At the LDA (VWN)+U level, cubic TaPb<sub>2</sub>FeO<sub>6</sub> (space group Fm-3m) ((111)-plane biaxial strain: +2%) (remark: doubtful) shows a largest local spin magnetic moment μ<sub>spin</sub> of 4.247 μ_B. In the lab, unstrained TaPb2FeO6 (alloy, R3m) shows an ordered moment of 3.08 μB (for Fe, 10 K, neutron powder diffraction). At the LDA level, trigonal MoSeTe (space group P-3m1) ((0001)-plane biaxial strain: +3%) (remark: without LO-TO splitting) shows a highest optical phonon frequency at Γ of 314 1/cm. According to LDA, orthorhombic ordered In<sub>0.5</sub>Ga<sub>0.5</sub>As (space group Fdd2) has an energy difference ΔE with respect to the Pmn21 ordered configuration of -6.318 meV/atom. According to r²SCAN, Ba2SrTi3O9 (space group P-3m1) has a formation energy from the elements of -3.42 eV/atom. According to PBE, dolomite-type SrB<sub>2</sub>SnO<sub>6</sub> ((0001)-plane biaxial strain: +3%) has a strain energy of 14.86 meV/atom and a mean in-plane stress (negative in compression) of 6.593 GPa. According to r²SCAN, HfTa2CN2 (space group P3m1) has a density of electronic states g(E) within roughly 0.2 eV on either side of the Fermi level of 0.361 states/eV per atom. At the PBEsol level, Cr3Te2Se (space group P-6m2) shows a calculated density of 6.492 g/cc, an average distance from each atom to its closest neighbor of 2.724 angstrom, a cell length a of 3.805 angstrom, a unit-cell edge length c of 9.999 angstrom and a first-shell ⟨d⟩ at the Cr site of 2.760 angstrom. According to r²SCAN, Ag3MnO3 (space group P42/mnm) has a largest local spin magnetic moment μ<sub>spin</sub> of 3.600 μ_B. According to PBEsol, orthorhombic Ca<sub>3</sub>NAs (space group Pnma) ((010)-plane biaxial strain: +1.5%) has a strain energy of 3.953 meV/atom and a mean in-plane stress (negative in compression) of 2.015 GPa. According to MACE-MPA-0 (machine-learned potential), monoclinic Zn<sub>2</sub>Cd<sub>2</sub>MgO<sub>5</sub> (space group C2/m) (-1.5% strain applied along the [100] axis) has a strain energy of 1.192 meV/atom and a uniaxial tensile stress (negative in compression) of -2.230 GPa. According to PBEsol, Li2AuGa (space group F-43m) has a density of electronic states g(E) within roughly 0.2 eV on either side of the Fermi level of 0.295 states/eV per atom and an average electron speed at the Fermi level of 10.39 10⁵ m/s. At the r²SCAN level, WZ indium(III) phosphide (+2% strain along [0001], no Poisson relaxation) shows a theoretical direct band gap of 0.903 eV. Experiment gives InP (P63mc) a band gap of 1.42 eV (nanostructure, 300 K, photoluminescence). At the LDA level, α-Ti<sub>3</sub>C<sub>2</sub>Si ((0001)-plane biaxial strain: +1.5%) shows a density of electronic states g(E) within roughly 0.4 eV on either side of the Fermi level of 0.315 states/eV per atom. According to SevenNet-l3i5 (machine-learned potential), orthorhombic Ru<sub>4</sub>Nb<sub>3</sub>Ti (space group Cmmm) (remark: without LO-TO splitting) has a highest optical phonon frequency at Γ of 208 1/cm. According to PET-OMat-S (machine-learned potential), hexagonal Al<sub>3</sub>PdNiCe (space group P6<sub>3</sub>/mmc) has a bulk elastic modulus of 107 GPa. According to MACE-MPA-0 (machine-learned potential), tetragonal Ru<sub>2</sub>PbCaO<sub>6</sub> (space group I-42m) has a formation energy from the elements of -1.48 eV/atom.